DFT results

AgBa2 (I4/mmm), (101) facet, 11.7 Å film
functional: HSEsol+SOC
calculated band gap: 0.0 eV

BiYO3 (R-3)
functional: HSE06
calculated band gap: 4.0 eV
experimental value: BiYO3 (defective fluorite-type cubic, Fm-3m): smallest direct gap = 3.6 eV (film, spectroscopic ellipsometry and optical transmission)

V2Pd3 (I4/mmm), (110) surface, 3.8 Å film
functional: HSE06
calculated band gap: 0.0 eV

HgCdBeTe3 (Cm), (010) facet, 4.3 Å film
functional: HSE06
calculated band gap: 2.6 eV

Zn2Ge3O8 (C2/m)
functional: HSE06
calculated band gap: 4.2 eV

BaSc2S3 (P-3m1), (11-20) surface, 9.5 Å film
functional: HSE06
calculated band gap: 0.0 eV

PdTl2Br5Cl (I4mm)
functional: HSE12
calculated band gap: 1.8 eV

RuCs2O2Cl4 (I4/mmm), (101) facet, 11.6 Å film
functional: HSE06
calculated band gap: 3.2 eV

LaBrI2 (Cmcm), two-dimensional crystal, 1 layer
functional: HSE12s
calculated band gap: 3.5 eV

AlPdMg2 (P63/mmc), (0001) facet, 12.9 Å film
functional: rev-vdW-DF2
calculated band gap: 0.0 eV

HgSnS2 (P-3m1), (11-20) facet, 3.6 Å film
functional: TM
calculated band gap: 1.3 eV

BaSrPdAg (F-43m)
functional: HSE06
calculated band gap: 0.0 eV